Simulation summary

Q: What does r2SCAN+U give for CuInVO5 (P21/c)?
A: The net magnetic moment μ is 0.00 Bohr magnetons per atom.

As measured, TlMgSm (P-62m) has a volume of 25.92 Å³/atom (diffraction).
Q: What does r2SCAN give for TlMgSm (P6̄2m)?
A: The volume is 26.3 Å³ per atom.

Q: What does r2SCAN+rVV10 give for Li₂TeCl₆ (P3̄1m)?
A: The volume is 23.0 Å³ per atom.

Task: estimate the r2SCAN result for AgGaSnSe4 (I-4).
Answer: volume 27.5 Å³ per atom

Q: What does r2SCAN give for the (112̄1) surface of Au₂Pd₃Ba (P6/mmm)?
A: The work function φ is 4.07 eV.

Q: What does Boltzmann equation in r2SCAN, with Ca's mass set to 87.6 give for Ca2Ga2O5 (Pbca) (temperature: 300, mass of: Ca, mass: 87.6)?
A: The mean relative phonon linewidth at room temperature (BTE, r2SCAN, one element's mass changed) is 3.22 %, the relative coherence contribution to the lattice thermal conductivity at room temperature (BTE, r2SCAN, one element's mass changed) is 27.84 %, the 4-phonon to total scattering rate ratio τ_4ph⁻¹/τ_tot⁻¹ for heat-carrying modes with one element's mass rescaled (phonon BTE, r2SCAN, 300 K) is 11.9 % and the mean free path Λ50 at which the normalized cumulative κ_lat reaches 0.5 (r²SCAN BTE, one element's mass modified, T = 300 K) is 34.5 nm.

Q: What does r2SCAN give for Sc₂SiS (I4₁/amd)?
A: The net magnetic moment μ is 0.00 Bohr magnetons per atom.

Task: estimate the r2SCAN+rVV10 result for chalcopyrite SnMgAs₂ (I4̄2d).
Answer: LTC in the direction of easiest heat flow at room temperature from the phonon Boltzmann equation at the r2SCAN level 13.42 W m⁻¹ K⁻¹

Q: What does r2SCAN+U give for MnAlSiO5 (Pnnm)?
A: The volume is 11.5 Å³ per atom.

Q: What does r2SCAN give for TiCu₄Te₄ (P4̄3m)?
A: The r2SCAN high-frequency relative permittivity is 11.50.

Task: estimate the r2SCAN+rVV10 result for In₃AuSr₂ (Cm).
Answer: compression modulus 49 GPa

Task: estimate the Boltzmann equation in r2SCAN result for PdNaF₃ (Pnma) (temperature: 300).
Answer: mean relative phonon linewidth at room temperature (BTE, r2SCAN) 19.19 %

Q: What does r2SCAN+rVV10 give for Al₃Zn₃Ti₂ (Pmmm)?
A: The calculated VBM–CBM gap is 0.00 eV.

Task: estimate the r2SCAN result for NaCl-type lithium hydride.
Answer: LTC in the direction of easiest heat flow at room temperature from the phonon Boltzmann equation at the r2SCAN level 22.56 W m⁻¹ K⁻¹ and increase in κL from natural abundance to isotopically pure at room temperature in r2SCAN 19.4 %

Task: estimate the r2SCAN result for AlGd₃S₆ (Cmc2₁) (remark: the magnetic order is undecided).
Answer: largest site-resolved magnetic moment 6.97 μ_B, saturation magnetisation μ_0M_s 0.00 T and E(lowest non-FM order) − E(FM) -1 meV per magnetic atom

Task: estimate the r2SCANh result for GaGeO₃ (P3̄1m).
Answer: calculated lowest direct bandgap 3.91 eV, D_calc 5.06 g/cm^3 and decomposition energy (negative if stable) 62 meV atom⁻¹

Task: estimate the HSE06 result for TlTeI₃ (P2₁/c).
Answer: calculated lowest direct bandgap 1.75 eV

Task: estimate the r2SCAN result for the (100) surface of Ru₂GeP (P2₁/c).
Answer: surface energy per unit area 1.77 J/m2

Task: estimate the r2SCAN result for MgB₉N (R3̄m).
Answer: net magnetic moment μ 0.00 Bohr magnetons per atom

Q: What does DD-r2SCANH with spin-orbit coupling give for ZrGa₂O₅ (Pnma)?
A: The smallest vertical gap relative to the band gap Eg, both from DD-r2SCANH is 0.03 eV.

Task: estimate the r2SCAN result for Ti₆N₅ (C2/m).
Answer: D_calc 5.23 g/cm^3, decomposition energy (negative if stable) -31 meV atom⁻¹, cohesive energy of the solid 6.59 eV atom⁻¹ and electronic DOS g(EF) 0.45 per eV per atom

Task: estimate the r2SCAN, with independent particles result for CsCl-type InRh (Pm3̄m).
Answer: optical constant k of the film at 193 nm 1.90, n (film, λ = 193 nm) 2.70 and layer thickness d (OD = 3, λ = 193 nm) 54 nm

Task: estimate the r2SCAN result for MgSnN2 (Pna21).
Answer: largest squared coupling factor of the longitudinal thickness mode 7.8 %, largest d33 over all crystal orientations 8.8 pC/N, maximum longitudinal piezoelectric stress coefficient 1.31 C/m2, largest transverse piezoelectric stress coefficient e31,f of a film clamped in plane 1.06 C/m2, largest g33 over all crystal orientations 81.1 mV m/N and maximum energy harvesting figure of merit e31,f²/ε 11.3 GPa

Q: What does r2SCAN+DMFT at 600 K with a fixed double counting, paramagnetic, with an assumed rate for phonons give for Ga₅Co₄Mn (P4/mmm) (remark: sensitive to the assumed scattering)?
A: The S (DMFT, 600 K) is -31.2 μV K⁻¹.